crystal & space group & system & method & remark & cell volume per atom [Å^3/atom] & experiment \\
\hline
VCo3 & Pm-3m & +2% biaxial strain in the (111) plane & DFT-LDA & - & 10.4 & unstrained VCo3 (P6/mmm): volume 11.21 Å³/atom (diffraction) \\
chalcopyrite cadmium germanium arsenide & I-42d, tetragonal & +0.75% isotropic strain within the (110) plane & PET-OMat-S (machine-learned potential) & - & 26.7 & - \\
Ir3Co4Rh & P4mm, tetragonal & pressurized to 3 GPa & SevenNet-0 (machine-learned potential) & - & 12.4 & - \\
CsMgBiBr6 & P-31c, trigonal & - & r²SCAN & - & 40.6 & - \\
Ti2InSi & P4/mmm, tetragonal & - & PET-OMAD-S (machine-learned potential) & - & 16.2 & - \\
cubic BaSnO3 & Pm-3m & - & rigid-ion Morse (force field) & - & 14.0 & volume 13.87 Å³/atom (diffraction) \\
Rh3Co4Ru & Cm & - & r²SCAN & doubtful & 12.7 & - \\
Mg4Au3Pb & R-3m, rhombohedral & - & mBEEF & - & 18.7 & - \\
TaNbCo4 & P-3m1 & - & AM05 & doubtful & 12.2 & - \\
Cu2HgGeSe2Te2 & C2, monoclinic & - & GGA-PBEsol & - & 25.3 & - \\
tetragonal SrSnO3 & I4/mcm & -2.4% uniaxial strain along [110] & rigid-ion Morse (force field) & - & 13.2 & unstrained SrSnO3 (Pnma): volume 13.13 Å³/atom (diffraction) \\
tantala & Pmmn, orthorhombic & uniaxial [100] strain of -0.5% & PET-OMat-S+D3(BJ) (machine-learned potential) & - & 14.0 & unstrained Ta2O5 (Pmmm): volume 12.73 Å³/atom (diffraction) \\